## Cd2Zn3S3Se2 (space group R3m)
HSE06 results
remark: without LO-TO splitting
top zone-centre optical mode: 323 cm-1

## calcite-type CdCO3, P = 1.5 GPa
PBEsol results
atomic volume: 11.3 Å^3/atom
experimental value: CdCO3 (R-3c) at ambient pressure: volume = 11.39 Å³/atom (diffraction)

## Ba4SbTe2Br (space group I4/mmm)
HSE06 results
theoretical E_gap: 1.23 eV

## PtPd2Zn (space group Pmmm)
PBEsol results
ρ(300 K): 12.8 uOhm cm